Calculated properties

| crystal | space group | system | theory | remark | result | experiment |
|---|---|---|---|---|---|---|
| SnAg2BaSe3Te | P1 | -1% equibiaxial strain in (001) | HSE06 | - | theoretical smallest direct gap 1.152 eV; energy relative to the unstrained cell 0.916 meV/atom; mean in-plane stress, positive in tension -0.441 GPa | - |
| Au2TlKI4 | I222 | -3.6% equibiaxial strain in (010) | LAK | - | theoretical smallest direct gap 3.043 eV | - |
| SrPbOSe2 | Pnma | - | HSE06 | doubtful: the gap is so narrow that the bands may be crossed or inverted | theoretical smallest direct gap 0.090 eV | - |
| PbCs2Ge2Te4 | C2/m | - | HSE06 | - | theoretical smallest direct gap 1.362 eV | - |
| HfBaP2O8 | P-3m1 | - | LDA | - | theoretical smallest direct gap 4.448 eV | - |
| InCu3BaS4 | Ama2 | - | GGA-PBEsol | - | theoretical smallest direct gap 0.817 eV | band gap 2.02 eV (UV-vis diffuse reflectance) |
| BiAuCs2 | Cmcm | - | DD-RSH-CAM | - | theoretical smallest direct gap 1.414 eV | - |
| SnPb5Se6 | P-3m1 | +3% equibiaxial strain in (11-20) | HSE06 | - | theoretical smallest direct gap 0.640 eV; energy relative to the unstrained cell 14.74 meV/atom; mean in-plane stress, positive in tension 2.627 GPa | - |